First-principles data

Crystal & Space group & Case & Functional & Remark & Result & experimental value \\
\hline
orthorhombic Ga$_3$InP$_3$Sb & Pmm2 & Sb$_\text{In}^{0}$, 32-atom cell & HSE06 & - & calculated largest energy gap near the Fermi level 0.678 eV; calculated occupied-unoccupied gap 0.678 eV & - \\
orthorhombic TiZr$_3$O$_8$ & Fmm2 & Hf$_\text{Zr}$ (4-fold site), 1 in 6 & PBEsol & doubtful: it relaxed to a cell whose proportions differ from the given one's by over 8% & calculated largest energy gap near the Fermi level 3.371 eV; calculated occupied-unoccupied gap 3.371 eV & - \\
monoclinic CoLi$_{17}$O$_{18}$ & C2 & middle pair & HSE06 & - & calculated largest energy gap near the Fermi level 2.761 eV; calculated occupied-unoccupied gap 2.761 eV; net magnetic moment of the simulation cell (spin only) 8 μB; maximum site-projected spin moment 2.668 μB & - \\
orthorhombic InS & Pnnm & Fe$_\text{S}$, 1 in 16 & PBEsol & doubtful: it relaxed to a cell whose proportions differ from the given one's by over 8% & calculated largest energy gap near the Fermi level 0.301 eV; calculated occupied-unoccupied gap 0.301 eV & undoped InS (β, orthorhombic, Pnnm): band gap = 2.07 eV (indirect) \\
rhombohedral HfSc$_2$MgO$_6$ & R3 & In$_\text{Hf}$, 1 in 4 & HSE06 & - & calculated largest energy gap near the Fermi level 5.756 eV; calculated occupied-unoccupied gap 0.368 eV; net magnetic moment of the simulation cell (spin only) 1 μB; maximum site-projected spin moment 0.202 μB & - \\
scheelite NbLaO$_4$ & - & Ru$_\text{Nb}$, 1 in 8 & HSE06 & doubtful & calculated largest energy gap near the Fermi level 1.839 eV & NbLaO4 (C2/c): optical gap = 4.35 eV (from a fit that allows for excitons, at an unstated temperature, by diffuse reflectance, on a powder) \\
chalcopyrite MgGeP$_2$ & - & Te$_\text{P}$, 1 in 16 & HSE06 & - & calculated largest energy gap near the Fermi level 1.582 eV; calculated occupied-unoccupied gap 0.000 eV & undoped MgGeP2 (sphalerite, F-43m): band gap = 2.0 eV \\
rhombohedral BiLi$_6$KO$_6$ & R$\bar{3}$m & - & DD-RSH-CAM & doubtful & calculated largest energy gap near the Fermi level 4.583 eV & - \\
triclinic La$_5$NO$_2$S$_4$ & P$\bar{1}$ & As$_\text{N}$, 1 in 4 & HSE06 & - & calculated largest energy gap near the Fermi level 1.842 eV; calculated occupied-unoccupied gap 1.842 eV & - \\
Ag2CdGeS4 & Pmn21 & As substituting for S (site 2 of 3), 1 in 16 & DD-RSH-CAM & - & calculated largest energy gap near the Fermi level 1.261 eV; calculated occupied-unoccupied gap 1.261 eV; net magnetic moment of the simulation cell (spin only) 1 μB; maximum site-projected spin moment 0.332 μB & undoped Ag2CdGeS4 (Pna21): band gap = 2.32 eV (UV/vis/NIR diffuse reflectance) \\
Ca3VN3 & Cmcm & Cd substituting for V, 1 in 4 & TASK & - & calculated largest energy gap near the Fermi level 0.756 eV; calculated occupied-unoccupied gap 0.756 eV & - \\
CaGeO3 perovskite & Pnma & Pt substituting for Ca, 1 in 8 & HSE06 & - & calculated largest energy gap near the Fermi level 2.162 eV; calculated occupied-unoccupied gap 2.162 eV & - \\
Mg2SiO4 & Cmc21 & Lu substituting for Mg (4-fold site), 1 in 12 & HSE06 & - & calculated largest energy gap near the Fermi level 6.099 eV; calculated occupied-unoccupied gap 0.000 eV & undoped Mg2SiO4 (forsterite, Pnma): band gap = 8.7 eV (300 K, normal-incidence specular reflectance) \\
monoclinic Al$_3$Ga$_3$ScN$_7$ & Cm & H$_\text{i}^{0}$, 42-atom cell & HSE06 & - & calculated largest energy gap near the Fermi level 3.828 eV; calculated occupied-unoccupied gap 0.000 eV & - \\
Al2Te2ClBr & Cm & - & M05 & - & calculated largest energy gap near the Fermi level 3.700 eV; calculated occupied-unoccupied gap 3.700 eV & - \\
monoclinic Sn$_2$BaO$_3$ & C2/c & - & HISS & - & calculated largest energy gap near the Fermi level 1.934 eV; calculated occupied-unoccupied gap 1.934 eV & - \\
trigonal Al$_4$In$_2$P$_5$Sb & P3m1 & V$_\text{Al}^{0}$ (site 4 of 4), 36-atom cell & HSE06 & doubtful: the moment doesn't fit the electron count, so bands are partly filled on this k-mesh & calculated largest energy gap near the Fermi level 0.870 eV; calculated occupied-unoccupied gap 0.000 eV; net magnetic moment of the simulation cell (spin only) 2 μB; maximum site-projected spin moment 0.324 μB & - \\
rhombohedral Pb$_8$S$_3$SeTe$_4$ & R$\bar{3}$m & Ga$_\text{Pb}$ (next to 2 S, 1 Se and 3 Te), 1 in 16 & AM05 & - & calculated largest energy gap near the Fermi level 0.324 eV; calculated occupied-unoccupied gap 0.000 eV & - \\
CuAu-ordered CuInS2 & P-4m2 & Bi substituting for Cu, 1 in 8 & r2SCAN & - & calculated largest energy gap near the Fermi level 0.263 eV; calculated occupied-unoccupied gap 0.263 eV & undoped CuInS2 (I-42d): band gap = 1.5 eV (optical absorption and thermoreflectance) \\
KBrF4 & I4/mcm & - & r2SCAN50 & - & calculated largest energy gap near the Fermi level 8.614 eV; calculated occupied-unoccupied gap 8.614 eV & - \\
rhombohedral TlRbBr$_3$ & R$\bar{3}$ & Ba$_\text{Rb}$, 1 in 6 & HSE06 & - & calculated largest energy gap near the Fermi level 1.941 eV; calculated occupied-unoccupied gap 0.000 eV & - \\
trigonal In$_2$TeSe & P$\bar{3}$m1 & Xe$_\text{i}^{0}$, 32-atom cell & r2SCAN+D3(BJ) & - & calculated largest energy gap near the Fermi level 0.360 eV; calculated occupied-unoccupied gap 0.360 eV & - \\
MgCd6Te7 & Imm2 & neutral Mg interstitial, 28-atom cell & DD-r2SCANH+SOC & - & calculated largest energy gap near the Fermi level 1.063 eV; calculated occupied-unoccupied gap 1.063 eV & - \\
LaVO4 & I41/a & - & rVV10 & - & calculated largest energy gap near the Fermi level 3.127 eV; calculated occupied-unoccupied gap 3.127 eV & LaVO4 (monoclinic monazite, P21/c): band gap = 3.5 eV (powder) \\